According to MEAM (force field), the (010) surface of PdNi2 in #71 (thickness t = 5.3 Å) has a specific surface energy of 1.82 J/m2.
According to PBEsol, the (11-20) surface of ordered AlP0.5Sb0.5 in #156 (thickness t = 8.2 Å) has a specific surface energy of 0.55 J/m2.
At the PBE+D3(BJ) level, In3Te4 in #166 shows an electronic density of states near the Fermi level (within about 0.4 eV) of 0.278 states/eV per atom.
At the PBE level, Pb substituting for Sn (site 6 of 6) in AuCu2Sn3 in Cm (8.33% Pb) shows a lattice parameter a of 12.87 Å, a lattice parameter b of 4.304 Å, a c-axis lattice parameter of 9.131 Å, an average distance from the dopant site to its 6 nearest neighbors of 2.860 Å and a change in average atomic volume of 0.847 %.
According to PBE, Pb2SeS in P4/mmm has a Voigt–Reuss–Hill shear modulus of 27.89 GPa, a Young's modulus (Voigt–Reuss–Hill average) of 70.38 GPa, a mixing energy relative to PbS and PbSe in the Fm-3m structure of 12.82 meV per atom, an isotropic Poisson ratio (VRH) of 0.262, a longitudinal sound velocity v_l (polycrystalline) of 3.370 km/s and a speed of sound (shear waves, polycrystal) of 1.915 km/s.
According to PBE, Nb substituting for Hf (next to 1 S and 5 Se) in a sheet of Hf2ZrS2Se4 (1 in 6) (remark: doubtful) has a total spin magnetic moment of the cell of 1 Bohr magnetons and a highest spin magnetic moment among all atomic sites of 0.376 Bohr magnetons.
At the PBE+D3(BJ) level, an atomically thin sheet of ZrS2 in #194 (2-layer) shows a calculated lowest direct bandgap of 1.060 eV.
According to revPBE, Al substituting for Sn in a sheet of SnBiSbTe4 (1 in 4) has a work function Φ of 4.43 eV.
At the PET-OMat-S (machine-learned potential) level, the (110) surface of Nb2WCrN2 in #99 (thickness t = 4.3 Å) shows a specific surface energy of 1.84 J/m2.
According to LDA, a neutral iridium vacancy defect (v_Ir) in IrCoAl4 in #123 (24-atom host supercell) has an electronic density of states near the Fermi level (within about 0.4 eV) of 0.418 states/eV per atom.
According to SevenNet-l3i5 (machine-learned potential), HfTiO4 in Pmn21 has an atomic volume of 19.0 Å³ per atom.
At the PBE level, wurtzite CdSe in #186 shows a formation energy of -0.62 eV/atom. Experimentally, it has a formation enthalpy of -140 kJ/mol (298 K, thermochemical tables).
According to PET-OMAD-S (machine-learned potential), a neutral germanium vacancy defect (v_Ge) (14-fold site) in W2Ge3 in #139 (25-atom cell, Ge-rich growth conditions) has a formation enthalpy of 1.88 eV.
At the revPBE+D3(BJ) level, the (010) surface of ordered LiGa0.5Al0.5O2 in #12 (thickness t = 5.7 Å) shows an electron affinity χ of 3.09 eV.
At the PET-OMat-S (machine-learned potential) level, the (110) surface of zircon-type LuPO4 in #141 (thickness t = 7.2 Å) shows a specific surface energy of 0.91 J/m2.
At the PBEsol level, the (11-20) surface of ordered ZnS0.4Se0.4Te0.2 in #160 (thickness t = 6.0 Å) shows an electron affinity χ of 3.58 eV.